Simulation summary

Zr<sub>3</sub>Ge<sub>2</sub>Sn in P3m1, No. 156 was studied in PBEsol, where its enthalpy of formation equals 0.02 eV per atom.

Within rVV10, CdGeSe<sub>2</sub> in P4/mmm, No. 123 is found to have an enthalpy of formation of -0.37 eV per atom.

LiHSe in Ama2, No. 40 was studied in RPA@r2SCAN, where its enthalpy of formation equals -0.74 eV per atom.

Within r2SCAN, V2CSn in R-3m is found to have an enthalpy of formation of -0.39 eV per atom.

Within PBEsol, InSiP in R3m, No. 160 is found to have an enthalpy of formation of -0.08 eV per atom.

Within r2SCAN+rVV10, TiHf<sub>2</sub>S<sub>2</sub>Se<sub>4</sub> in C2, No. 5 is found to have an enthalpy of formation of -1.56 eV per atom.

YAg in P6<sub>3</sub>/mmc, No. 194 was studied in HSE06, where its enthalpy of formation equals -0.09 eV per atom. When YAg (Pm-3m) is measured, the formation enthalpy is -53.6 kJ/mol.

Within HSE06, ordered CdS<sub>0.5</sub>Se<sub>0.5</sub> in I-42d, No. 122 is found to have an enthalpy of formation of -0.77 eV per atom.

Within r2SCAN, MgCu<sub>2</sub>SiSeTe<sub>3</sub> in Cm, No. 8 is found to have an enthalpy of formation of -0.40 eV per atom.

Within r2SCAN, MoNb<sub>2</sub>TaC<sub>4</sub> in Pmm2, No. 25 is found to have an enthalpy of formation of -0.51 eV per atom.

Within SOGGA, CaRuCu<sub>2</sub> in R3m, No. 160 is found to have an enthalpy of formation of 0.29 eV per atom.

MgZn3SeTe2S in Pm was studied in r2SCAN, where its enthalpy of formation equals -0.79 eV per atom.

IrPt<sub>3</sub>Si<sub>8</sub> in Pm-3m, No. 221 was studied in MACE-MPA-0 (machine-learned potential), where its enthalpy of formation equals -0.45 eV per atom.

Within PBEsol, Ga4PAsSb2 in P3m1 is found to have an enthalpy of formation of -0.17 eV per atom.

SrGa<sub>2</sub>H<sub>2</sub> in P-3m1, No. 164 was studied in PBEsol, where its enthalpy of formation equals -0.47 eV per atom.

Cs2PtP2 in Cmcm was studied in PET-OMAD-S (machine-learned potential), where its enthalpy of formation equals -0.58 eV per atom.

Within HSE06, BaIrGa<sub>2</sub> in R-3m, No. 166 (remark: doubtful: it includes the strain energy of another functional's geometry) is found to have an enthalpy of formation of -0.57 eV per atom.

AgAuIn<sub>2</sub> in P-3m1, No. 164 was studied in vdW-DF-cx, where its enthalpy of formation equals -0.09 eV per atom.

YTaN<sub>2</sub> in R-3m, No. 166 was studied in r2SCAN, where its enthalpy of formation equals -1.56 eV per atom.

WV<sub>4</sub>C<sub>5</sub> in P-6m2, No. 187 was studied in PBEsol, where its enthalpy of formation equals -0.18 eV per atom.

Within PET-OMat-S (machine-learned potential), Ag2Pb2Se3 in C2/m is found to have an enthalpy of formation of -0.31 eV per atom.

Within PBEsol, Pd<sub>3</sub>Al in I4/mmm, No. 139 is found to have an enthalpy of formation of -0.62 eV per atom.

Within rVV10, FeGe2 in P42/mnm (remark: doubtful: it includes the strain energy of another functional's geometry) is found to have an enthalpy of formation of 0.02 eV per atom.

AuS<sub>2</sub>Cl in C222<sub>1</sub>, No. 20 was studied in BEEF-vdW, where its enthalpy of formation equals -0.21 eV per atom.

Within HSE06, Ta3Zn in Pm-3n is found to have an enthalpy of formation of 0.10 eV per atom.

Within LAK, Ir<sub>3</sub>Pd<sub>3</sub>Ge<sub>2</sub>Si in Amm2, No. 38 (remark: doubtful: it includes the strain energy of another functional's geometry) is found to have an enthalpy of formation of -0.29 eV per atom.

Ta5Mo2 in R-3m was studied in HSE06, where its enthalpy of formation equals -0.14 eV per atom.

LaCu<sub>2</sub>P<sub>2</sub> in I4/mmm, No. 139 was studied in SCAN, where its enthalpy of formation equals -0.82 eV per atom.

Within HSE06, Hf<sub>2</sub>Nb<sub>2</sub>CN<sub>3</sub> in P4/mmm, No. 123 (remark: doubtful: it includes the strain energy of another functional's geometry) is found to have an enthalpy of formation of -1.30 eV per atom.

ordered Hf<sub>1.5</sub>Ti<sub>0.5</sub>CSi in P3m1, No. 156 was studied in PET-OMat-S (machine-learned potential), where its enthalpy of formation equals -0.80 eV per atom.

Rb<sub>2</sub>NaNbSe<sub>4</sub> in I-42m, No. 121 was studied in HSE06, where its enthalpy of formation equals -1.18 eV per atom.

Sr<sub>2</sub>MgCrO<sub>6</sub> in I4/m, No. 87 was studied in RPA@r2SCAN (remark: doubtful: it includes the strain energy of another functional's geometry), where its enthalpy of formation equals -2.59 eV per atom.